Task: estimate the vdW-DF-C09 result for Cu₂InGaO₄ (space group P2/m, #10).
Answer: atomic volume 12 Å^3/atom

Task: estimate the r2SCAN result for Al₄NAs₂P (space group R3m, #160).
Answer: crystallographic density D_x 3.319 g/cm³, average nearest-neighbour interatomic distance 2.220 angstrom, cell parameter a 3.763 angstrom, unit-cell edge length c 37.06 angstrom and mean first-shell distance at the Al site 2.298 angstrom

Q: What does PBEsol give for Ta2Co3Cu (space group R-3m)?
A: The mean density of states in a window of roughly ±0.2 eV centred on E_F is 1.048 states/eV per atom.

Q: What does HSE06+D3(BJ) give for BaBi₂O₄ (space group C2/m, #12) (pressurized to 1.5 GPa)?
A: The calculated electronic band gap is 3.6 eV.

Task: estimate the r2SCAN result for BaCaScTaO6 (space group F-43m).
Answer: atomic volume 13 Å^3/atom

Q: What does r2SCAN give for TaIrTiAl (space group F-43m, #216) (remark: not the ground state; without LO-TO splitting)?
A: The ω_max(Γ) is 318 cm-1.

Q: What does rVV10 give for P (phosphorus) (space group P2/m, #10) (uniaxially strained by +0.5% along [010])?
A: The atomic volume is 21 Å^3/atom.
In experiments on unstrained P (Cmce), the volume is 19.03 Å³/atom (293 K, diffraction).

Task: estimate the HSE06 result for NaSr₂InI₂Br₄ (space group P1, #1) (pressurized to 1 GPa).
Answer: atomic volume 38 Å^3/atom

Task: estimate the r2SCAN result for Sr₂Cu (space group I4/mmm, #139) (lattice fixed to that of Sr₂Au).
Answer: average nearest-neighbour interatomic distance 3.290 angstrom and mean Cu-site bond distance (CN = 8) 3.290 angstrom

Q: What does LDA give for PbSi₃C₃Sn (space group Pm, #6)?
A: The mean density of states in a window of roughly ±0.2 eV centred on E_F is 0.297 states/eV per atom.

Task: estimate the r2SCAN result for MnAgZnIn (space group P4mm, #99) (uniaxially strained by -0.75% along [110]).
Answer: mean density of states in a window of roughly ±0.2 eV centred on E_F 0.377 states/eV per atom, average band velocity magnitude at E_F 6.017 10⁵ m/s, maximum local spin moment 3.765 Bohr magnetons, energy relative to the unstrained structure 0.262 meV/atom and axial stress under uniaxial loading (tensile positive) -0.785 GPa

Q: What does rMS-RPBEl give for BaMoBiO6 (space group P312) (on the lattice of BaMoSbO6)?
A: The mean density of states in a window of roughly ±0.2 eV centred on E_F is 0.332 states/eV per atom.

Task: estimate the PET-OMat-S (machine-learned potential) result for ZnZr₂N (space group R-3m, #166).
Answer: C44 73.67 GPa, Hill-averaged Poisson ratio 0.246, polycrystalline longitudinal sound velocity 5.642 km s⁻¹, shear sound speed (polycrystalline) 3.275 km s⁻¹ and Debye temperature from elastic wave velocities 427.0 K

Q: What does SG4 give for PbSeS (space group Pmn2₁, #31)?
A: The atomic volume is 29 Å^3/atom.

Q: What does N12 give for LaLuScCd₃ (space group I4/mmm, #139) (remark: doubtful: it includes the strain energy of another functional's geometry)?
A: The formation energy per atom is -0.3 eV atom⁻¹.

Q: What does PBEsol give for Zn₄RhCu (space group I4/mmm, #139)?
A: The crystallographic density D_x is 7.434 g/cm³, the average nearest-neighbour interatomic distance is 2.504 angstrom, the cell parameter a is 6.022 angstrom, the unit-cell edge length c is 5.272 angstrom and the mean Zn-site bond distance (CN = 15) is 3.156 angstrom.

Q: What does MACE-MPA-0 (machine-learned potential) give for NaAgO₂ (space group C2/m, #12)?
A: The formation energy per atom is -0.8 eV atom⁻¹.

Task: estimate the r2SCAN result for Ga₃AlAsSb₃ (space group Cm, #8).
Answer: mean Ga–neighbor distance (4 nearest neighbors) 2.608 angstrom

Q: What does HSE06+D3(BJ) give for As₂Se₃ (arsenic selenide) (space group C2/m, #12) (uniaxially strained by -1% along [010])?
A: The calculated minimum direct band gap is 1.069 eV.
When unstrained As2Se3 (phase not stated) is measured, the smallest direct gap is 2.0 eV (single crystal, 300 K, optical absorption).

Task: estimate the HSE06 result for Sc₃ZnAl₃Ge₂ (space group P-62m, #189) (remark: doubtful: it includes the strain energy of another functional's geometry).
Answer: formation energy per atom -0.6 eV atom⁻¹

Task: estimate the MS-B86bl result for A15 Zr₃Sn (space group Pm-3n, #223).
Answer: mean density of states in a window of roughly ±0.4 eV centred on E_F 1.250 states/eV per atom

Task: estimate the r2SCAN result for anticotunnite lithium oxide (uniaxially strained by +1% along [010], zero transverse strain) (remark: without LO-TO splitting).
Answer: ω_max(Γ) 681 cm-1
Measurements on unstrained Li2O (antifluorite, Fm-3m) find a highest zone-centre phonon of 520 cm⁻¹ (powder, Raman spectroscopy).

Q: What does LDA give for Sc₃Pt₂Al (space group Immm, #71) (biaxial ε_∥ = -3%, (001) plane)?
A: The atomic volume is 17 Å^3/atom.

Task: estimate the SCAN result for LaIrC₂ (space group Cmcm, #63) (remark: doubtful: it includes the strain energy of another functional's geometry).
Answer: formation energy per atom -0.4 eV atom⁻¹

Task: estimate the r2SCAN+D4 result for LaInF₆ (space group Fm-3m, #225) (remark: without LO-TO splitting).
Answer: ω_max(Γ) 594 cm-1

Q: What does BEEF-vdW give for SrAgO2 (space group P4/mmm) (+1.6% uniaxial strain along [001])?
A: The lowest optical phonon frequency at Γ (imaginary shown as negative) is 55.12 cm-1.

Q: What does r2SCAN+rVV10 give for Nb₃Co₄Zn (space group R-3m, #166)?
A: The formation energy per atom is -0.1 eV atom⁻¹.

Task: estimate the r2SCAN+D3(BJ)-ATM result for AuSbS₂ (space group Pnma, #62).
Answer: atomic volume 23 Å^3/atom

Task: estimate the HSE06 result for HfZr₂Ru₃ (space group P4/mmm, #123) (uniaxially strained by -1.5% along [001]).
Answer: mean density of states in a window of roughly ±0.2 eV centred on E_F 0.181 states/eV per atom, energy relative to the unstrained structure 4.471 meV/atom and axial stress under uniaxial loading (tensile positive) -5.691 GPa

Q: What does r2SCAN+rVV10 give for TaHfW₃ (space group I4mm, #107)?
A: The formation energy per atom is 0.0 eV atom⁻¹.

Q: What does PET-OMat-S+D3(BJ) (machine-learned potential) give for GaAl₃As₄ (space group P-43m, #215) (biaxial ε_∥ = +1.5%, (001) plane)?
A: The isotropic average of the lattice thermal conductivity tensor at 300 K is 39.71 W/(m·K), the κ_lat ⊥ c at 300 K is 39.80 W/(m·K), the lattice thermal conductivity κ_L along c at 300 K is 39.52 W/(m·K) and the isotopically pure lattice thermal conductivity κ_pure at 300 K, averaged over x, y and z is 40.14 W/(m·K).

Q: What does SCAN give for TiGaAl₂ (space group I4/mmm, #139) (lattice fixed to that of ZrGaAl₂)?
A: The mean density of states in a window of roughly ±0.2 eV centred on E_F is 0.400 states/eV per atom and the average band velocity magnitude at E_F is 5.408 10⁵ m/s.